DFT-PBE predicts that Pt2CuTi (space group P4/mmm) (at 16 GPa) has a theoretical band gap of 0.00 eV.
HSE06@PBE gives 4H-ZnS ((0001)-plane biaxial strain: -1.6%) a theoretical band gap of 3.22 eV. Experimentally, unstrained ZnS (4H, P63mc) has a band gap of 3.85 eV.
non-SCC DFTB (tight binding) predicts that diamond (C) ((111)-plane biaxial strain: -1.5%) has a theoretical band gap of 7.62 eV. In the lab, C (diamond, Fd-3m) shows a band gap of 5.47 eV (undoped).
LAK predicts that cubic InNi₂Ti (space group #225) ((001)-plane biaxial strain: -0.75%) has a theoretical band gap of 0.00 eV.
DFT-HSE06 predicts that GeScSbS4 (space group R3m) has a theoretical band gap of 0.72 eV.
HSE06+D3(BJ) gives triclinic SnMg₄GeSi₂N₈ (space group #1) (under uniaxial strain of +2% in the [001] direction) a theoretical band gap of 3.98 eV.
GW (G0W0 from PBE) gives wurtzite ZnSe (space group #186) a theoretical band gap of 2.41 eV. As measured, it has a band gap of 2.8 eV (wurtzite, 300 K, direct).
HSE06@PBE predicts that trigonal Ga₂CS (space group #156) ((101̄0)-plane biaxial strain: +2.4%) has a theoretical band gap of 1.80 eV.
DFT-PBE gives cubic BaTiO3 (space group Pm-3m) (at 4.5 GPa) a theoretical band gap of 1.83 eV. When BaTiO3 (Pm-3m) at ambient pressure is measured, the band gap is 3.41 eV (thermal gap from high-temperature equilibrium conductivity (above 600 C), conductivity minimum vs PO2).
HSE06@PBE gives SnSi4Ge5 (space group I-4) (-1.6% uniaxial strain along [001]) a theoretical band gap of 0.86 eV.
RPBE predicts that tetragonal PtCo₂RuSi₈ (space group #123) has a theoretical band gap of 0.00 eV.
DFT-PBEsol predicts that beta-Si3N4 (space group P63/m) (started as P63) has a theoretical band gap of 4.19 eV. Experimentally, Si3N4 (amorphous) has a band gap of 5.0 eV (stoichiometric).
rVV10 predicts that monoclinic WSeTe (space group #8) ((001)-plane biaxial strain: +1.6%) has a theoretical band gap of 0.73 eV.
PBE+D3(BJ) gives rhombohedral In₅PAsSb₃ (space group #160) a theoretical band gap of 0.00 eV.
HSE06@PBE gives a two-dimensional crystal of Zn₂PBr (-0.75% uniaxial strain along the shortest lattice vector) a theoretical band gap of 1.20 eV.
DFT-PBE predicts that cubic AlSb (space group #216) has a theoretical band gap of 1.22 eV. In experiments on it, the band gap is 1.6 eV.
HSE03 gives tetragonal Ga₄PBi₂Sb (space group #121) a theoretical band gap of 0.00 eV.
HSE06@PBE predicts that MoWO6 (space group P4/mmm) has a theoretical band gap of 1.77 eV.
DFT-HSE06 predicts that monoclinic Ru₂GeSi (space group #4) ((001) plane strained biaxially by -3%, remaining dimensions unchanged) (remark: doubtful: the step to a band edge, which was taken from another method's bands, may not hold here) has a theoretical band gap of 0.49 eV. Measurements on unstrained RuSi0.5Ge0.5 (alloy, P213) find a band gap of 0.2 eV (electrical transport).
DFT-PBE predicts that orthorhombic Ru₂SrBaO₆ (space group #44) ((001)-plane biaxial strain: +0.8%) has a theoretical band gap of 0.00 eV.
DFT-HSE06 predicts that orthorhombic Zn₃MnSeTe₃ (space group #38) (4 GPa) has a theoretical band gap of 1.72 eV.
DFT-r2SCAN predicts that orthorhombic Sn₂CdMgO₄ (space group #38) has a theoretical band gap of 0.33 eV.
DFT-PBE gives rocksalt CsH a theoretical band gap of 2.36 eV. As measured, it has a band gap of 4.4 eV (at zero pressure).
HSE06@PBE predicts that wurtzite CdSe has a theoretical band gap of 1.33 eV. When it is measured, the band gap is 1.8 eV (hexagonal).
HSE06@PBE predicts that a sheet of BiSb3S6 has a theoretical band gap of 1.23 eV.
GW (G0W0 from PBE) gives trigonal AlGaAsSb (space group #156) ((0001)-plane biaxial strain: -1.6%) a theoretical band gap of 0.90 eV.
HSE06@PBE gives monoclinic In₂Te₃ (space group #9) (at the lattice parameters of Ga₂Te₃) a theoretical band gap of 0.76 eV. Experimentally, unstrained In2Te3 (sphalerite, high-temperature, F-43m) has a band gap of 1.0 eV (298 K, approximate).
DFT-PBE gives orthorhombic Sn₂GeSiO₈ (space group #47) a theoretical band gap of 0.94 eV.
DFT-PBEsol gives FeNi (space group Pm-3m) a theoretical band gap of 0.00 eV.
WC gives a two-dimensional crystal of WSSe a theoretical band gap of 1.81 eV.
DFT-HSE06 gives orthorhombic Si₂N₂O (space group #36) a theoretical band gap of 6.58 eV.
DFT-PBEsol gives tetragonal Al₄PSbAs₂ (space group #82) ((001)-plane biaxial strain: +0.8%) a theoretical band gap of 0.97 eV.